Simulation summary

Within GGA-PBE, the (11-20) surface of wurtzite InP (P63mc) (14.7 Å film) is found to have a calculated direct gap Eg,dir of 1.038 eV. Experimentally, InP (P63mc) has a band gap of 1.42 eV (nanostructure, 300 K, photoluminescence).

Within GGA-PBEsol, a sheet of BiSbTe3 is found to have an a of 4.279 angstrom, a unit-cell edge length b of 7.435 angstrom and a thickness t measured between outermost atomic centres of 7.458 angstrom.

Within GGA-PBE, Pb_In in BiIn (P4/nmm, no. 129) (1 in every 16 substituted) is found to have a substitutional energy of 0.08 eV.

An atomically thin sheet of GeSSe₅Sn₂ (Cm, no. 8) (layer count 1) was studied in DFT-LDA (remark: doubtful), where its valence band maximum below the vacuum level equals 6.19 eV.

A (11-20) slab of Al₂GaN₃ (P3m1, no. 156) (6.2 Å slab) was studied in GGA-PBEsol, where its E_vac − E_CBM equals 3.63 eV.

V_As[0] (site 3 of 3) in Al₄As₃Sb (P3m1, no. 156) (pure-element reservoirs, 32-atom supercell) was studied in GGA-PBE (remark: doubtful: it includes the strain energy of another functional's geometry), where its formation enthalpy equals 3.21 eV.

Within GGA-PBEsol, WC-type NNb is found to have an enthalpy of formation of -1.37 eV per atom. When NNb (phase not stated) is measured, the formation enthalpy is -236.4 kJ/mol (298.15 K).

A (11-20) slab of As₂CdSn (R-3m, no. 166) (8.0 Å slab) was studied in r2SCAN meta-GGA, where its work function Φ equals 4.79 eV.

An atomically thin sheet of PtSe₂Te₂Zr (Pm, no. 6) (N = 2 layers) was studied in PBE+D3(BJ) (remark: doubtful), where its work function Φ equals 4.81 eV.

Within RPBE, Mg4SnSiO8 (F-43m) (remark: doubtful: it includes the strain energy of another functional's geometry) is found to have a mixing enthalpy with respect to Fd-3m Mg₂SnO₄ and Fd-3m Mg₂SiO₄ of 28.75 meV per atom.

AlGaSb2 (P-4m2) was studied in PBE+D3, where its K0 equals 53 GPa.

Within GGA-PBEsol, a (110) thin film of AuIn (≈8 Å thick, Au → Cu substitution at the outermost Au sites) (remark: doubtful) is found to have a mean density of states in a window of roughly ±0.2 eV centred on EF of 0.383 states/eV per atom.

Hf4Ni4Si3Ge (P-43m) was studied in r2SCAN meta-GGA (remark: doubtful: it includes the strain energy of another functional's geometry), where its enthalpy of formation equals -0.84 eV per atom.

Within HSE06 hybrid DFT, C_N in γ-N₄Si₃ (doped with 3.12% carbon) is found to have a calculated widest gap in the density of states around EF of 3.333 eV, a calculated energy separation between the highest filled and lowest empty states of 0.000 eV, a total spin moment per cell of 1 μB and a highest spin moment of any atom of 0.292 μB. In the lab, undoped N4Si3 (cubic spinel, Fd-3m) shows a band gap of 4.8 eV (powder, soft X-ray absorption and emission spectroscopy).

Al₄As₂Ga₃InP₆ (Pm, no. 6) was studied in PET-OMat-S+D3(BJ) (machine-learned potential), where its Hill shear modulus equals 43.15 GPa, its Hill-averaged Young's modulus equals 109.5 GPa, its highest zone-center phonon frequency of the computed cell equals 450.3 1/cm and its mixing enthalpy with respect to Pm Ga₂Al₂P₃As and Pm In₂Al₂P₃As equals -2.827 meV per atom.

A (100) slab of AuSb₂Sn₂ (Aea2, no. 41) (9.9 Å slab) was studied in GGA-PBE (remark: doubtful: it includes the strain energy of another functional's geometry), where its surface energy γ equals 0.27 J/m².

Within DFT-LDA, a (11-20) slab of NTa (P-6m2, no. 187) (8.7 Å slab) is found to have an average distance from each atom to its closest neighbor of 2.126 angstrom, a distance between the top and bottom atomic planes of the slab of 7.088 angstrom and a minimum distance between any two atoms of 2.030 angstrom.

Within GGA-PBE, a (110) slab of cubic SnTe (11.3 Å slab) is found to have a work function Φ of 4.40 eV. Experimentally, SnTe (cubic, Fm-3m) has a work function of 5.4 eV (298 K).

Ge₂O₈SiSn (C2, no. 5) was studied in r2SCAN meta-GGA, where its average distance d_avg from Si to the 4 nearest atoms equals 1.622 angstrom and its average distance d_avg from Ge to the 4 nearest atoms equals 1.743 angstrom.

A (010) slab of GeO₄Sn (Cmmm, no. 65) (9.8 Å slab) was studied in GGA-PBEsol, where its E_vac − E_CBM equals 6.25 eV.

Within PET-OMat-S (machine-learned potential), a (010) slab of oP10-B₄Fe (5.3 Å slab) is found to have a surface energy γ of 3.87 J/m².

Within GGA-PBE, V_Ga[0] in zinc blende GaP (F-43m, no. 216) (supercell size: 32 atoms, chemical potential limit: P-rich) (remark: doubtful: it includes the strain energy of another functional's geometry) is found to have a formation enthalpy of 3.39 eV.

A neutral Cd vacancy (next to 3 S and 1 Te) in Cd3SSeTe (P3m1) (36-atom cell, from the pure elements) was studied in vdW-DF (remark: doubtful: it includes the strain energy of another functional's geometry), where its formation enthalpy equals 2.64 eV.

Within r2SCAN+rVV10, an atomically thin sheet of rhombohedral MoS₂ (N = 3 layers) (remark: doubtful) is found to have an E_vac − E_CBM of 4.53 eV. In the lab, MoS2 (P63/mmc) shows an electron affinity of 4 eV.